Computed values

In the lab, PVO4 (Cmcm) shows an ordered moment of 0.8 μB (for V, at 2 K, by neutron diffraction, on a powder). Calculations on CrVO4-type PVO4 (in the ferromagnetic phase) with DFT-PBE yield a highest spin moment of any atom of 1.502 μB.

With DFT (r2SCAN), we obtain for tetragonal NaLaVO4 (space group P4/nmm, No. 129) a highest spin moment of any atom of 0.940 μB.

Calculations on hexagonal Ta2V3Ge (space group P63/mmc, No. 194) with DFT-PBE yield a highest spin moment of any atom of 0.000 μB.

With DFT-PBE, we obtain for γ-HMnO2 (space group P21/c) (+2.25% shear strain between [100] and [010]) a highest spin moment of any atom of 3.809 μB.

Calculations on KNaMnF4 (space group P4/mmm) with PBE+U yield a highest spin moment of any atom of 4.650 μB.

Calculations on trigonal Li2MnN2 (space group P-3m1, No. 164) (uniaxial strain ε = -1.5% along [1-100]) with DFT (r2SCAN) yield a highest spin moment of any atom of 2.650 μB, a strain-induced change in total energy of 1.956 meV atom⁻¹ and a longitudinal stress in uniaxial tension (+) or compression (−) of -5.078 GPa.

With SCAN, we obtain for EuH2 (space group Pnma) a highest spin moment of any atom of 6.616 μB.

With PBE+U, we obtain for triclinic BaYV2O6 (space group P-1, No. 2) a highest spin moment of any atom of 1.830 μB.